GaInS$_3$ (#169), -3% uniaxial strain along [0001]
functional: DFT (r2SCAN)
V/N: 23.6 Å3/atom

Al$_3$La$_4$ (#148)
functional: DFT (PBEsol)
V/N: 27.1 Å3/atom

GaInMgO$_4$ (#160)
functional: DFT (LDA)
V/N: 11.4 Å3/atom

HfIn$_5$Rh (#123), at 0.5 GPa
functional: DFT (r2SCAN)
V/N: 21.5 Å3/atom

Ba$_2$CdN$_2$ (#139), +0.5% uniaxial strain along [110]
functional: MACE-MPA-0 (machine-learned potential)
V/N: 24.6 Å3/atom

AlMo$_2$Ti$_3$ (#123), at 12 GPa
functional: EAM (force field)
remark: doubtful: it relaxed to a cell whose proportions differ from the given one's by over 8%
V/N: 15.6 Å3/atom

BiCl$_6$NS$_2$ (#71)
functional: HSE06+D3
V/N: 28.1 Å3/atom

LaO$_6$Sn$_2$Ta (#148)
functional: hybrid DFT (HSE06)
V/N: 15.4 Å3/atom

Cu$_2$O$_3$S (#14), -1.6% biaxial strain in the (010) plane
functional: DFT (r2SCAN)
V/N: 11.2 Å3/atom

C$_3$Cr$_2$Lu$_2$ (#12), +1.6% biaxial strain in the (100) plane
functional: DFT (r2SCAN)
V/N: 12.9 Å3/atom

LiMnO$_4$ (lithium permanganate) (#63)
functional: PET-OMat-S (machine-learned potential)
V/N: 13.0 Å3/atom
measured: volume = 12.27 Å³/atom (diffraction)

C10F8 (P21/c)
functional: rVV10
V/N: 12.0 Å3/atom
measured: volume = 11.76 Å³/atom (100 K, diffraction)

SrCd2YTe4 (Imma), Imma order with 46% unlike pairs
functional: DFT (PBEsol)
V/N: 30.7 Å3/atom

Ti$_4$W$_5$ (#139), +1.2% uniaxial strain along [100]
functional: PET-MAD-S 1.6 (machine-learned potential)
V/N: 16.3 Å3/atom

K3NaAu2Sb2 (Pm)
functional: SevenNet-0 (machine-learned potential)
V/N: 32.8 Å3/atom

AgB$_2$F$_8$Pd (#164)
functional: mBEEF
V/N: 15.1 Å3/atom

Cl$_2$FLa (#194)
functional: r²SCAN+D3(BJ)
V/N: 23.9 Å3/atom

MgMnSe$_2$ (#115), +2% biaxial strain in the (001) plane
functional: PET-OMat-S (machine-learned potential)
V/N: 26.5 Å3/atom

Co$_6$CrY (#123)
functional: DFT (r2SCAN)
remark: doubtful
V/N: 12.8 Å3/atom

C$_8$Si$_6$TaV (#6), +3% uniaxial strain along [100]
functional: DFT (r2SCAN)
V/N: 11.2 Å3/atom

Np2Rh2Sn (P4/mbm)
functional: rVV10
V/N: 21.7 Å3/atom

NiRh$_3$Ta$_{12}$ (#202)
functional: DFT (PBEsol)
V/N: 16.5 Å3/atom

Ag$_3$Ba$_2$Sn$_3$SrY$_3$ (#44)
functional: r²SCAN+rVV10
V/N: 29.0 Å3/atom

OPbTi$_3$ (#221)
functional: DFT (r2SCAN)
V/N: 15.4 Å3/atom